Computed values

The neutral V_In defect (6-fold site) in a sheet of In3Se4 (28-atom cell, In-rich) was studied in DFT-r2SCAN, where its ΔEf equals 0.65 eV. CdS (space group R3m) was studied in Stillinger-Weber (force field), where its V/N equals 24.8 A^3/atom. In experiments on CdS (F-43m), the volume is 24.81 Å³/atom (diffraction). Within r2SCAN+D3(BJ)-ATM, a TiV5(100) slab (space group Cmmm) (10.8 Å film) is found to have a workfunction of 4.82 eV. Ti8Co7Ir (space group I4/mmm) was studied in PET-OMat-S (machine-learned potential), where its arithmetic mean of the Voigt and Reuss shear moduli equals 64.64 GPa, its E_VRH equals 170.6 GPa, its highest Gamma-point phonon wavenumber of the calculated cell equals 322.9 cm⁻¹, its mixing energy relative to TiIr and TiCo in the P4/mmm structure equals -7.080 meV atom⁻¹, its Poisson's ratio (Hill) equals 0.320 and its polycrystalline P-wave velocity equals 5.680 km/s. Within r2SCAN+SOC, a Sc5Bi4Te(100) slab (space group I4/m) (9.3 Å film) is found to have a workfunction of 3.81 eV. Within DFT-PBEsol, a SrCaAg(110) slab (space group C2/m) (12.1 Å film) is found to have a mean nearest-neighbor separation of 3.062 Å, a film thickness (nucleus to nucleus) of 11.11 Å and a minimum interatomic distance of 2.903 Å. a Hf2CSb(11-20) slab (space group P6_3/mmc) (6.8 Å film) was studied in DFT-PBEsol, where its electronic density of states near the Fermi level (within about 0.2 eV) equals 0.515 states/eV per atom. Within DFT-HSE06, the Si_N defect (site 3 of 6) in ScAlN2 (space group Pm) (1 in 12) is found to have a computed largest energy gap near the Fermi level of 0.225 eV and a computed occupied-unoccupied gap of 0.000 eV.